compound	space group	case	theory	remark	result	measured
chalcopyrite silver aluminium diselenide	-	P = 1.5 GPa	PBEsol	-	calculated energy gap 1.1 eV	AgAlSe2 (chalcopyrite, I-42d) at ambient pressure: band gap 2.55 eV
HfZrO4	P-4m2	+3% uniaxial strain along [001], other dimensions held	WC	-	hole effective mass mh* harmonically averaged over directions 1.304 m_e	-
Cu2MgSiO4	P-3m1	-	PBE	-	lattice parameter a 2.948 angstrom; unit-cell parameter c 11.67 angstrom; crystallographic density Dx 4.601 g cm⁻³; mean nearest-neighbor separation 1.857 angstrom	-
WC-type VN	P-6m2	at 9 GPa	MACE-MPA-0 (machine-learned potential)	-	atomic volume 8 Å³/atom	VN (Fm-3m) at ambient pressure: volume 8.79 Å³/atom (diffraction)
Ru3CoGeSi3	Pm	-	PBEsol	-	crystallographic density Dx 8.183 g cm⁻³; mean nearest-neighbor separation 2.378 angstrom; lattice parameter a 5.689 angstrom; lattice constant b 2.943 angstrom; unit-cell parameter c 6.290 angstrom; conventional-cell β 90.56 °	-
CrNb3Ti2N6	P3m1	-2% uniaxial deformation along [11-20]	WC	-	total magnetic moment per atom 0.2 μ_B/atom	-
Ta4NbN5	Amm2	-3% biaxial strain in the (001) plane	PBEsol	-	atomic volume 10 Å³/atom	-
Ga2InPAs2	P3m1	[11-20] axis strained by +3%, remaining dimensions unchanged	HSE06	doubtful: the step to a band edge, which was taken from another method's bands, may not hold here	calculated lowest direct band-gap energy E_dir 0.286 eV	-